With r²SCAN0, we obtain for In$_5$P$_2$As$_3$ [Cm] (at 6 GPa) a calculated band gap of 2.15 eV. Measurements on In5P2As3 (alloy, F-43m) find a band gap of 0.79 eV (film, 77 K, photoluminescence).
Calculations on InAt$_3$ [C2/m] with HSE06+D3(BJ) yield a calculated band gap of 1.42 eV.
Calculations on delta′-NbN [P6$_3$/mmc] (+1.5% uniaxial strain along [1-100]) with DFT (r2SCAN) yield a volume of 10.7 Å³ per atom. Measurements on unstrained NbN (P63/mmc) find a volume of 10.55 Å³/atom (diffraction).
With hybrid DFT (HSE06), we obtain for HfCdO$_3$ [Cmcm] a lowest optical phonon at the zone centre (negative if imaginary) of 42.49 cm⁻¹.
Calculations on Be$_2$MgSeS$_2$ [Cc] (-1.2% uniaxial strain along [001]) with hybrid DFT (HSE06) yield a lattice constant a of 6.309 Å, a lattice constant b of 11.26 Å, a lattice constant c of 6.264 Å, a density of 2.908 g/cm³, a mean distance to the nearest neighbour of 2.170 Å and a shortest distance from Mg to its first shell of neighbours of 2.401 Å.
Calculations on ZnZrTi$_2$ [P4mm] with vdW-DF3-opt2 yield a formation energy of -0.12 eV per atom.
Calculations on Ga$_3$AlGeO$_8$ [Cm] with DFT (r2SCAN) yield a formation energy of -2.26 eV per atom.
Calculations on BiLaRb$_2$S$_4$ [P2/m] (at 4 GPa) with DSH yield a calculated band gap of 3.20 eV.
Calculations on GeSi$_2$ [I4$_1$/amd] (+2.4% biaxial strain in the (001) plane) with DFT (r2SCAN) yield a volume of 21.5 Å³ per atom.
Calculations on Ti3Zn2Cd [Cmmm] (on the lattice of Ti3Zn2Ga) with DFT-PBEsol yield a lowest optical phonon at the zone centre (negative if imaginary) of 121.1 cm⁻¹.
Calculations on Ga$_2$In$_2$Cd$_4$SrBa [Amm2] with DFT (LDA) yield a volume of 24.3 Å³ per atom.
With hybrid DFT (HSE06), we obtain for zinc-blende MgTe (-1% uniaxial strain along [110]) a calculated band gap of 3.23 eV. Measurements on unstrained MgTe (F-43m) find a band gap of 3.5 eV (quoted in the Experimental column of Table 1).
Calculations on K$_6$Fr$_2$Te$_3$Se [Fmm2] with DFT-PBEsol yield a transverse speed of sound in a polycrystal of 1.033 km/s and an elastic Debye temperature of 96.54 K.
Calculations on CuIr [I4$_1$/amd] with HSE03 yield a density of states within about 0.2 eV of the Fermi level of 0.624 states/eV per atom and a mean Fermi velocity of 3.648 10⁵ m/s.
Calculations on orthorhombic AlYO$_3$ (-1.2% uniaxial strain along [100]) with DFT-PBEsol yield a calculated band gap of 5.63 eV.
With DD-r²SCANH+SOC, we obtain for AlIn$_3$P$_4$ [R3m] a calculated smallest direct gap of 2.018 eV. Experiment gives AlIn3P4 (alloy, P63mc) a band gap of 2.05 eV (nanostructure, 300 K, cathodoluminescence).
Calculations on Ta$_2$WS$_5$Te [Cm] with HSE06+D3(BJ) (remark: doubtful) yield a calculated band gap of 0.20 eV.
With PBEsol+DMFT, we obtain for NiLaAs [I4$_1$md] (on the lattice of LaPtAs) a largest lasting moment of a d shell in the paramagnet of 0.081 μB, a largest instantaneous moment of a d shell of 0.996 μB and a mass enhancement of the quasiparticles of 1.244.
With DFT-PBEsol, we obtain for GaCuMn [P6$_3$/mmc] (+2.4% biaxial strain in the (11-20) plane) a magnetic moment of 0.97 μB per atom.
With DFT (r2SCAN), we obtain for CsMgBr3 [P63/mmc] a density of 3.975 g/cm³, a mean distance to the nearest neighbour of 2.903 Å, a lattice constant a of 7.670 Å, a lattice constant c of 6.510 Å and a mean distance from the Br site to its 2 nearest neighbours of 2.670 Å.
With DFT-PBEsol, we obtain for Cu$_2$Sc$_2$Ba$_3$O$_5$Se$_2$ [I4/mmm] a formation energy of -2.45 eV per atom.
Calculations on PbBa$_4$O$_5$ [I4] (+1% biaxial strain in the (001) plane) with DFT (r2SCAN) yield a calculated band gap of 2.76 eV.
With PET-OMAD-S (machine-learned potential), we obtain for In$_4$P$_3$Sb [Pmm2] a volume of 27.4 Å³ per atom.
Calculations on Sn$_5$SSe$_3$Te [R3m] with PET-OMat-S (machine-learned potential) yield a lowest optical phonon at the zone centre (negative if imaginary) of 27.06 cm⁻¹.
With DFT (r2SCAN), we obtain for Cd$_3$BeSe$_2$Te$_2$ [Fmm2] an electron effective mass of 0.13 electron masses.
With r²SCAN-L, we obtain for ZnIr$_2$Ge [P4/mmm] a volume of 14.2 Å³ per atom.
Calculations on AcKTe$_2$ [R$\bar{3}$m] with HISS+SOC yield a calculated band gap of 2.44 eV.
With DFT (r2SCAN), we obtain for SnAu [P2$_1$/m] a density of states within about 0.2 eV of the Fermi level of 0.414 states/eV per atom and a mean Fermi velocity of 10.44 10⁵ m/s.
Calculations on Al$_2$Ga$_2$P$_3$Sb [C2] with GFN1-xTB (tight binding) yield a bulk modulus of 70 GPa.
With DFT-PBEsol, we obtain for SrHOBr [P6$_3$mc] an elastic constant C13 of 20.14 GPa, an elastic constant C33 of 62.50 GPa, an elastic constant C44 of 10.02 GPa, a Poisson's ratio (Hill average) of 0.323, a longitudinal speed of sound in a polycrystal of 3.800 km/s and a transverse speed of sound in a polycrystal of 1.942 km/s.
Calculations on AlGa$_3$B$_3$N$_7$ [R3m] with DFT (LDA) yield a calculated band gap of 2.70 eV.
With TPSS, we obtain for L10 NiFe [P4/mmm] (+1.5% uniaxial strain along [100]) (remark: doubtful) a mean Fermi velocity of 4.698 10⁵ m/s.